First-principles data

We ran HSE06 on an iodine dopant on a sulfur site (IS) in zincblende CdS (3.7% I doping) and found that its calculated largest energy gap near the Fermi level is 2.015 eV and its calculated gap between the highest occupied and lowest unoccupied levels is 0.000 eV. Experiment gives undoped CdS (sphalerite, F-43m) a band gap of 2.42 eV (298 K). We ran HSE06 on a hafnium dopant on a lutetium site (HfLu) in lanthanum lutetium oxide LaLuO₃ (space group Pnma) (1 out of 8) and found that its calculated largest energy gap near the Fermi level is 4.982 eV, its calculated gap between the highest occupied and lowest unoccupied levels is 1.094 eV, its net magnetic moment of the simulation cell (spin only) is 1 Bohr magnetons and its max. atomic spin moment ms is 0.272 Bohr magnetons. As measured, undoped LaLuO3 (perovskite, Pnma) has an optical gap of 5.6 eV. We ran HSE06 on Si substituting for P in Zn2Sn2PAs3 (space group C2) (1 in 4) and found that its calculated largest energy gap near the Fermi level is 0.691 eV and its calculated gap between the highest occupied and lowest unoccupied levels is 0.000 eV. When the hafnium tin platinum sulfide HfSn₂PtS₈ (space group C2/m) is calculated with r2SCAN, the calculated largest energy gap near the Fermi level is 0.912 eV and the calculated gap between the highest occupied and lowest unoccupied levels is 0.912 eV. When the barium lanthanum ruthenium oxide Ba₃LaRu₂O₉ (space group P6₃/mmc) is calculated with HSE06, the calculated largest energy gap near the Fermi level is 1.436 eV, the calculated gap between the highest occupied and lowest unoccupied levels is 0.000 eV and the max. atomic spin moment ms is 1.055 Bohr magnetons. As measured, it has an ordered moment of 1.4 μB (6-layer polytype, for Ru, 1.6 K, neutron powder diffraction). We ran HSE06 on H1 Hf1 N1 (space group F4̄3m) and found that its calculated largest energy gap near the Fermi level is 3.025 eV and its calculated gap between the highest occupied and lowest unoccupied levels is 3.025 eV. When a neutral vacancy on the selenium sublattice (VSe) in O2 Rb5 Rh1 Se1 (space group P4/mmm) (36-atom simulation cell) is calculated with r2SCAN, the calculated largest energy gap near the Fermi level is 1.064 eV and the calculated gap between the highest occupied and lowest unoccupied levels is 0.218 eV. When an oxygen dopant on a chlorine site (OCl) (site 3 of 3) in Cl3 N3 Ti1 (space group P1̄) (8.33% O doping) is calculated with HSE06+D3 (remark: doubtful), the calculated largest energy gap near the Fermi level is 2.408 eV. We ran HSE06 on monoclinic Na₃FeF₆ and found that its calculated largest energy gap near the Fermi level is 5.360 eV, its calculated gap between the highest occupied and lowest unoccupied levels is 5.360 eV and its max. atomic spin moment ms is 4.261 Bohr magnetons. We ran ωB97X on a neutral S vacancy (next to 3 Ge) in SnGe6S3Te4 (space group Cm) (28-atom cell) and found that its calculated largest energy gap near the Fermi level is 3.946 eV and its calculated gap between the highest occupied and lowest unoccupied levels is 3.946 eV. We ran HSE06 on a neutral vacancy on the cesium sublattice (VCs) in cesium silver gold selenide CsAgAu₂Se₂ (space group C2/m) (36-atom simulation cell) and found that its calculated largest energy gap near the Fermi level is 2.369 eV and its calculated gap between the highest occupied and lowest unoccupied levels is 0.000 eV. When a zinc dopant on a gold site (ZnAu) in francium gold bromide Fr₄AuBr₃ (space group Cmmm) (1 out of 4) is calculated with r²SCAN+D3(BJ)-ATM, the calculated largest energy gap near the Fermi level is 2.913 eV and the calculated gap between the highest occupied and lowest unoccupied levels is 0.234 eV.